Simulation summary

- ScGaAlN3 in P3m1, +0.5% uniaxial strain along [1-100]: HSE06 calculated E_gap 2.52 eV
- TaRh in P21/m: HSE06 calculated E_gap 0.00 eV [expt.: TaRh (phase not stated): band gap 0 eV (a metal, no gap)]
- ordered In0.5Al0.5N in R-3m, no. 166, (0001) in-plane biaxial strain of +3.6%: DSH calculated E_gap 2.39 eV [expt.: In0.5Al0.5N (alloy, wurtzite, P63mc): optical gap 2.56 eV (film, sputtered on sapphire, degenerate n-type 10^20-10^21 cm-3, Burstein-Moss shifted)]
- BaZnGa2Al in I-4m2, no. 119, -1% [001] uniaxial strain: HSE03+SOC calculated E_gap 0.00 eV
- BaAs in P-62m, no. 189, same cell size and shape as BaSb: HSE06 calculated E_gap 0.84 eV
- SnGe2 in Pnnm, no. 58: r2SCAN calculated E_gap 0.00 eV
- BaZn2P2 in P-3m1, no. 164: GLLB-SC calculated E_gap 1.19 eV
- ZnTeO4 in P2/c, no. 13, +3.6% biaxial strain in (010), no Poisson relaxation: HSE06 calculated E_gap 2.53 eV
- ordered In0.2Ga0.8As in I-4m2, no. 119: SOGGA11-X calculated E_gap 2.46 eV [expt.: In0.2Ga0.8As (alloy, F-43m): band gap 1.13 eV (film, 300 K, direct; epitaxial single crystal on (100) GaAs, n = 1e17-1e18 cm-3, electroreflectance)]
- HfSe2 in R-3m, no. 166, pressurized to 0.5 GPa: revPBE0 calculated E_gap 1.71 eV [expt.: HfSe2 (1T octahedral layered, P-3m1) at ambient pressure: band gap 1.13 eV]
- AgZnInSe3 in Cm, no. 8: r²SCANh calculated E_gap 0.97 eV
- Cd2Si2AsP3 in C2, on the lattice of Cd2Ge2AsP3: evGW@r²SCAN calculated E_gap 2.09 eV
- ordered ZnSnSb0.5P1.5 in C2, no. 5: HSE06 calculated E_gap 1.06 eV
- Cd4HgSe5 in R3m, at 2 GPa: LDA calculated E_gap 0.00 eV
- NbO in Pm-3m, no. 221, -1% [111] uniaxial strain: HSE12s calculated E_gap 0.00 eV [expt.: unstrained NbO (NaCl type, Pm-3m): band gap 0 eV (a metal, no gap)]
- sinoite (Si2N2O): BLYP calculated E_gap 5.20 eV
- PbZn3S3Te in P3m1, no. 156: HSE06 calculated E_gap 0.98 eV
- Li4Sr3SnPbN6 in Cm, on the lattice of Li4Sr3SnGeN6: HSE06 calculated E_gap 2.33 eV
- BeCu2Cl4 in I-42m, no. 121, pressurized to 16 GPa: HSE12s calculated E_gap 5.00 eV
- Mn2Co in P-3m1: PBEsol (remark: doubtful) calculated E_gap 0.00 eV
- Ga2Te3 in I4_1md, no. 109: rev-vdW-DF2 calculated E_gap 1.00 eV [expt.: Ga2Te3 (F-43m): band gap 1.1 eV (298 K)]
- SrMgSb in I4/mmm: TM calculated E_gap 0.00 eV
- ZrPt2Ag in I4/mmm, no. 139: HSE06 calculated E_gap 0.00 eV
- ZnHf4InC2 in P-6m2, no. 187: HSE06 calculated E_gap 0.00 eV
- Mg2YPt2 in I4/mmm, no. 139: HSE06 calculated E_gap 0.00 eV
- Cs2SnCl4Br2 in I4/mmm: PBEsol calculated E_gap 1.96 eV
- K2InCl5 in C2, no. 5: AM05 calculated E_gap 3.63 eV
- TiAsTe in C2/m, no. 12: r2SCAN calculated E_gap 0.00 eV
- VGe2I6 in C2/m, no. 12: HSE06 calculated E_gap 2.44 eV
- K3Sc3Se2STe3 in Cm, no. 8, -0.8% [100] uniaxial strain: LDA+SOC calculated E_gap 0.44 eV
- MgAl2TiO6 in R3, no. 146, under uniaxial strain of -3.6% in the [0001] direction, other dimensions fixed: GW (G0W0@HSE06) calculated E_gap 6.37 eV
- α-WCl6: rVV10 calculated E_gap 1.53 eV